Simulation summary

Al2 In2 P1 Sb3 [Pmm2] was studied in vdW-DF-C09, where its computed band-gap energy equals 0.16 eV.
Within DFT-LDA, kyanite (Al2SiO5) [P-1] is found to have a computed band-gap energy of 5.72 eV. As measured, it has a band gap of 9.4 eV (kyanite, 300 K, normal-incidence specular reflectance).
ZrSnSe4 [P-3m1] was studied in PBE0, where its computed band-gap energy equals 1.64 eV.
Bi3 Se1 Te2 [P3m1] was studied in PBE0@PBE (remark: doubtful: the step to a band edge, which was taken from another method's bands, may not hold here), where its computed band-gap energy equals 0.80 eV.
B2 ScRu (at 16 GPa) was studied in DFT (PBE), where its computed band-gap energy equals 0.00 eV.
Within DFT (PBEsol), Ca1 Cd2 Sb2 [P-3m1] (on the lattice of CaMn2Sb2) is found to have a computed band-gap energy of 0.29 eV.
Within HSEsol, 1T-HfSe2 [P-3m1] (-3% biaxial strain in the (0001) plane) (remark: doubtful: the step to a band edge, which was taken from another method's bands, may not hold here) is found to have a computed band-gap energy of 0.33 eV. In the lab, unstrained HfSe2 (1T octahedral layered, P-3m1) shows a band gap of 1.13 eV.
Within DFT (PBEsol), cubic monocalcium silicate perovskite [Pm-3m] is found to have a computed band-gap energy of 3.77 eV.
Al2 Ga1 In1 P4 [Pm] (+0.75% uniaxial strain along [010]) was studied in DFT (PBEsol), where its computed band-gap energy equals 1.39 eV.
Within HSE06@PBE, hexagonal La2O2S [P-3m1] (+2.4% biaxial strain in the (11-20) plane, other dimensions held) is found to have a computed band-gap energy of 4.12 eV.
Within HSE06@PBE, trihafnium tetranitride [I-43d] is found to have a computed band-gap energy of 2.99 eV. Experiment gives Hf3N4 (cubic (c-Hf3N4), I-43d) a band gap of 1.8 eV.
TiRh [P4/mmm] was studied in revTPSS, where its computed band-gap energy equals 0.00 eV. In experiments on TiRh (phase not stated), the band gap is 0 eV (a metal, no gap).
Ag1 Cs1 O1 [I4/mmm] (on the lattice of RbAgO) was studied in r2SCAN meta-GGA, where its computed band-gap energy equals 1.66 eV.
Within HSE06 hybrid DFT, Sc5GaN6 [P-6m2] is found to have a computed band-gap energy of 2.13 eV.
Within WC, Hf1 N4 Ti3 [P-6m2] is found to have a computed band-gap energy of 0.00 eV.
Within HSE06@PBE, 2H-zinc(II) selenide (+2% biaxial strain in the (0001) plane) is found to have a computed band-gap energy of 2.28 eV. In experiments on unstrained ZnSe (wurtzite, P63mc), the band gap is 2.8 eV.